Compound  Space group  System  Method  Result  measured
D022 zirconium trialuminide  #139  -  GGA-PBE  ρ_calc 4.041 g/cm3; mean nearest-neighbour (NN) spacing 2.800 Å; unit cell dimension a 3.960 Å; lattice parameter c 9.025 Å; mean bond length between the Zr site and its 12 nearest neighbours 2.934 Å  ZrAl3 (tetragonal, I4/mmm): density 4.1 g/cm³
CdHg5S6  P1  -  r²SCAN  ρ_calc 7.359 g/cm3; mean nearest-neighbour (NN) spacing 2.394 Å; unit cell dimension a 4.150 Å; lattice constant b 7.388 Å; lattice parameter c 10.28 Å; mean bond length between the S site and its 4 nearest neighbours 2.757 Å  -
C14 Laves phase Cr2Ti  -  -  GGA-PBE  ρ_calc 6.256 g/cm3; mean nearest-neighbour (NN) spacing 2.531 Å; unit cell dimension a 4.880 Å; lattice parameter c 7.818 Å; average first-shell bond length around the Cr site 2.605 Å  a = 4.932, c = 7.961 Å (MgZn2 type (C14), high-temperature phase)
Mo3Pd  Pm-3m  -  GGA-PBEsol  ρ_calc 10.91 g/cm3; mean nearest-neighbour (NN) spacing 2.769 Å; unit cell dimension a 3.916 Å; mean bond length between the Pd site and its 12 nearest neighbours 2.769 Å  -
orthorhombic CrLaKO4  #65  Amm2 configuration, 67% heteroatomic pairs  GGA-PBE  ρ_calc 5.197 g/cm3; mean nearest-neighbour (NN) spacing 2.099 Å; unit cell dimension a 5.462 Å; lattice constant b 12.59 Å; lattice parameter c 5.464 Å  -
trigonal Ga2InAs2P  #156  -  GGA-PBEsol  ρ_calc 5.108 g/cm3; mean nearest-neighbour (NN) spacing 2.453 Å; unit cell dimension a 4.034 Å; lattice parameter c 20.08 Å; mean bond length between the Ga site and its 4 nearest neighbours 2.447 Å  -
cubic BiTl2Rb  #225  biaxially strained by +0.8% in the (001) plane  GGA-PBE  ρ_calc 8.149 g/cm3; mean nearest-neighbour (NN) spacing 3.597 Å; smallest first-neighbour distance of bismuth 3.597 Å; longest Bi bond length in the first coordination shell 3.597 Å; lattice strain Δd/d0 of the (001) planes -1.059 %  -
B2 FeRh  #221  -  GGA-PBEsol  ρ_calc 10.11 g/cm3; mean nearest-neighbour (NN) spacing 2.568 Å; unit cell dimension a 2.965 Å; mean bond length between the Rh site and its 8 nearest neighbours 2.568 Å  a = 2.993 Å (diffraction)
cubic PdTe2 (palladium ditelluride)  #205  -  rVV10  ρ_calc 7.741 g/cm3; mean nearest-neighbour (NN) spacing 2.801 Å; unit cell dimension a 6.770 Å; mean bond length between the Te site and its 4 nearest neighbours 2.851 Å  PdTe2 (CdI2 type, P-3m1): density 8.29 g/cm³ (polycrystal)
GaSb (gallium antimonide)  -  -  GGA-PBEsol  ρ_calc 5.567 g/cm3; mean nearest-neighbour (NN) spacing 2.647 Å; unit cell dimension a 6.113 Å; closest interatomic contact involving gallium 2.647 Å  density 5.6 g/cm³, a = 6.09 Å (cubic, single crystal)
fcc antimony  -  -  GGA-PBEsol  ρ_calc 7.714 g/cm3; mean nearest-neighbour (NN) spacing 3.334 Å; unit cell dimension a 4.715 Å; mean bond length between the Sb site and its 12 nearest neighbours 3.334 Å  a = 4.61 Å (diffraction); Sb (grey, R-3m): density 6.69 g/cm³
MgZn4S5  I-4m2  -  GGA-PBE  ρ_calc 3.573 g/cm3; mean nearest-neighbour (NN) spacing 2.372 Å; unit cell dimension a 3.882 Å; lattice parameter c 27.52 Å; mean bond length between the Mg site and its 4 nearest neighbours 2.443 Å  -
beta-molybdenum digermanide  #139  -  GGA-PBE  ρ_calc 8.699 g/cm3; mean nearest-neighbour (NN) spacing 2.692 Å; unit cell dimension a 3.334 Å; lattice parameter c 8.285 Å; mean bond length between the Mo site and its 10 nearest neighbours 2.730 Å  density 8.91 g/cm³ (β, MoSi2 type, calculated from X-ray cell), a = 3.313, c = 8.195 Å (β, X-ray diffraction)
Pb3HfNb2O9  P4/mmm  -  GGA-PBE  ρ_calc 9.031 g/cm3; mean nearest-neighbour (NN) spacing 2.214 Å; unit cell dimension a 4.103 Å; lattice parameter c 12.34 Å; mean bond length between the Nb site and its 6 nearest neighbours 2.047 Å  -
orthorhombic Mn3CoB2  #42  -  GGA-PBE  ρ_calc 7.713 g/cm3; mean nearest-neighbour (NN) spacing 2.128 Å; unit cell dimension a 4.176 Å; lattice constant b 7.063 Å; lattice parameter c 7.164 Å; mean bond length between the Mn site and its 15 nearest neighbours 2.472 Å  -
defect chalcopyrite mercury thiogallate  #82  -  GGA-PBEsol  ρ_calc 4.939 g/cm3; mean nearest-neighbour (NN) spacing 2.340 Å; unit cell dimension a 5.530 Å; lattice parameter c 10.30 Å; mean bond length between the Hg site and its 4 nearest neighbours 2.543 Å  density 4.95 g/cm³ (chalcopyrite type), a = 5.507, c = 10.23 Å (tetragonal)
orthorhombic SnTiCa2O6  #38  -  GGA-PBE  ρ_calc 4.078 g/cm3; mean nearest-neighbour (NN) spacing 2.009 Å; unit cell dimension a 3.776 Å; lattice constant b 7.638 Å; lattice parameter c 9.677 Å; mean bond length between the Ca site and its 8 nearest neighbours 2.606 Å  -
rhombohedral MoReNa2O6  #148  -  GGA-PBE  ρ_calc 6.025 g/cm3; mean nearest-neighbour (NN) spacing 2.075 Å; unit cell dimension a 5.487 Å; lattice parameter c 13.45 Å; mean bond length between the Na site and its 3 nearest neighbours 2.634 Å  -
tetragonal GeSiO4  #119  -  GGA-PBEsol  ρ_calc 4.710 g/cm3; mean nearest-neighbour (NN) spacing 1.802 Å; unit cell dimension a 3.621 Å; lattice parameter c 8.856 Å; mean bond length between the Ge site and its 6 nearest neighbours 1.878 Å  -
trigonal Sn3Si5  #156  -  GGA-PBEsol  ρ_calc 4.117 g/cm3; mean nearest-neighbour (NN) spacing 2.449 Å; unit cell dimension a 4.119 Å; lattice parameter c 13.63 Å; mean bond length between the Sn site and its 4 nearest neighbours 2.602 Å  -
monoclinic V3HfO8  #6  -  GGA-PBEsol  ρ_calc 3.882 g/cm3; mean nearest-neighbour (NN) spacing 1.810 Å; unit cell dimension a 5.859 Å; lattice constant b 3.781 Å; lattice parameter c 8.872 Å; β angle of the conventional unit cell 91.21 degrees  -
SrHgOTe  Cmcm  -  GGA-PBE  ρ_calc 6.105 g/cm3; mean nearest-neighbour (NN) spacing 2.543 Å; unit cell dimension a 4.145 Å; lattice constant b 19.14 Å; lattice parameter c 5.923 Å; mean bond length between the Hg site and its 2 nearest neighbours 2.366 Å  -
tetragonal PdNi  #99  -  GGA-PBEsol  ρ_calc 10.90 g/cm3; mean nearest-neighbour (NN) spacing 2.523 Å; unit cell dimension a 2.662 Å; lattice parameter c 10.65 Å  -
trigonal Sn4S3Se3Te2  #156  -  PBE+D3(BJ)  ρ_calc 5.983 g/cm3; mean nearest-neighbour (NN) spacing 2.770 Å; unit cell dimension a 3.724 Å; lattice parameter c 24.57 Å; mean bond length between the Sn site and its 6 nearest neighbours 2.850 Å  -
B2 RuZr  #221  biaxially strained by -2.4% in the (001) plane  GGA-PBEsol  ρ_calc 9.754 g/cm3; mean nearest-neighbour (NN) spacing 2.771 Å; smallest first-neighbour distance of ruthenium 2.771 Å; longest Ru bond length in the first coordination shell 2.771 Å; lattice strain Δd/d0 of the (001) planes 1.815 %  -
bismuthinite (Bi2S3)  Pnma  -  GGA-PBE  ρ_calc 6.418 g/cm3; mean nearest-neighbour (NN) spacing 2.667 Å; unit cell dimension a 11.84 Å; lattice constant b 4.018 Å; lattice parameter c 11.18 Å; average first-shell bond length around the S site 2.858 Å  density 6.78 g/cm³ (bismuthinite), a = 11.354, b = 3.991, c = 11.188 Å (diffraction, on the paper's own axes)
orthorhombic Ta2NbSi6  #21  -  GGA-PBE  ρ_calc 7.813 g/cm3; mean nearest-neighbour (NN) spacing 2.586 Å; unit cell dimension a 4.810 Å; lattice constant b 8.336 Å; lattice parameter c 6.607 Å; mean bond length between the Ta site and its 10 nearest neighbours 2.717 Å  -
tetragonal Hg3SiO5  #129  -  GGA-PBE  ρ_calc 9.097 g/cm3; mean nearest-neighbour (NN) spacing 1.945 Å; unit cell dimension a 7.044 Å; lattice parameter c 5.224 Å; average first-shell bond length around the Hg site 2.432 Å  -
hexagonal Al6PtCo  #187  -  GGA-PBE  ρ_calc 5.705 g/cm3; mean nearest-neighbour (NN) spacing 2.466 Å; unit cell dimension a 4.264 Å; lattice parameter c 7.688 Å; mean bond length between the Pt site and its 11 nearest neighbours 2.690 Å  -
rhombohedral PbZn  #166  -  GGA-PBE  ρ_calc 9.057 g/cm3; mean nearest-neighbour (NN) spacing 3.029 Å; unit cell dimension a 3.635 Å; lattice parameter c 13.10 Å; mean bond length between the Zn site and its 12 nearest neighbours 3.332 Å  -
cubic Ni4NbTi  #216  -  GGA-PBEsol  ρ_calc 8.457 g/cm3; mean nearest-neighbour (NN) spacing 2.487 Å; unit cell dimension a 6.657 Å; mean bond length between the Ni site and its 6 nearest neighbours 2.354 Å  -
tetragonal BiScO3 (bismuth scandate)  #99  under 5 GPa  GGA-PBEsol  ρ_calc 7.444 g/cm3; mean nearest-neighbour (NN) spacing 2.039 Å; closest interatomic contact involving bismuth 2.305 Å  -